DFT results

Formula  Symmetry  Case  measured  Method  Result
MgIn2Sb2  R-3m, no. 166  -  -  r2SCAN+rVV10  net spin moment 0.00 μ_B/atom
K4CdAsP  Cm, no. 8  -  -  r2SCAN meta-GGA  net spin moment 0.00 μ_B/atom
GaTiIrO5  Cc, no. 9  -  -  r2SCAN+U  net spin moment 0.00 μ_B/atom
MgRu2O6  P4_2/mnm, no. 136  -  -  r2SCAN meta-GGA  net magnetization per magnetic atom after relaxation of the spin directions 0.00 μB
BaS3O9  C2, no. 5  -  -  HSE06 hybrid DFT  V/N 19.9 A^3/atom
Ni9Ge  Pmmm, no. 47  -  -  r2SCAN meta-GGA  ρ 9.22 g/cm3; energy relative to the most stable decomposition products 85 meV atom⁻¹; atomization energy per atom 4.59 eV per atom; D(EF) 1.13 per eV per atom
Mo3Mn  P4/mmm  (103) surface  -  r2SCAN meta-GGA  specific surface energy 2.77 J/m^2
Cr3Si4O12  P2_1, no. 4  -  -  r2SCAN+U+rVV10  ρ 3.73 g/cm3; energy relative to the most stable decomposition products 56 meV atom⁻¹
YAlCO  P6_3mc, no. 186  -  -  r2SCAN meta-GGA  ρ 4.46 g/cm3; energy relative to the most stable decomposition products 23 meV atom⁻¹; atomization energy per atom 6.38 eV per atom
Fe3Si4O12  P-1, no. 2  -  -  r2SCAN+U+rVV10  net spin moment 0.00 μ_B/atom
rutile MoO2  P42/mnm  -  -  r2SCAN+U  K0 245 GPa
MgIn2SnTe4  I-42m, no. 121  -  -  r2SCAN+rVV10  ρ 5.74 g/cm3; energy relative to the most stable decomposition products 146 meV atom⁻¹; atomization energy per atom 2.95 eV per atom; D(EF) 0.03 per eV per atom
Ba3Fe2Sc2Nb2As2N6S  I4/mmm, no. 139  -  -  r2SCAN meta-GGA  net spin moment 0.00 μ_B/atom
MnTaO4  I4_1md, no. 109  -  -  r2SCAN meta-GGA  V/N 11.1 A^3/atom
MnFe3In2O9  Cmcm  -  -  r2SCAN+U+rVV10  net magnetization μ₀M with unconstrained spin directions 0.21 T; net magnetization per magnetic atom after relaxation of the spin directions 0.75 μB
CaCu3CoGe2TaO12  P-1, no. 2  -  -  HSE06 hybrid DFT  computed VBM–CBM gap 3.32 eV
InReO4  I41md  -  -  r2SCAN meta-GGA  shear modulus 74 GPa; Young's modulus 199 GPa
HfOS  P2_13, no. 198  -  -  the RPA on the volume (on r2SCAN's orbitals)  RPA equilibrium volume 15.06 A^3/atom
NiSe  C2/m, no. 12  -  NiSe (P63/mmc): volume 15.51 Å³/atom (diffraction)  r2SCAN+rVV10  V/N 17.8 A^3/atom
SrW2O7  P4/mmm, no. 123  -  -  r2SCAN meta-GGA  computed VBM–CBM gap 0.97 eV
SrHgSb2O7  P4_122, no. 91  -  -  G0W0 with the Bethe-Salpeter equation (from r2SCAN)  energy of the lowest-lying direct excitonic state at the G₀W₀+BSE level 2.66 eV; computed Eb of the optical-gap exciton 0.26 eV
Cu8In6RhSnO16  R-3m, no. 166  -  -  r2SCAN meta-GGA  V/N 13.5 A^3/atom
La3Si3Sb  Cmcm, no. 63  -  -  r2SCAN meta-GGA  V/N 27.0 A^3/atom
ZrTi2O6  Pnma, no. 62  -  ZrTi2O6 (srilankite, Pbcn): density 4.77 g/cm³  r2SCAN+U  ρ 4.92 g/cm3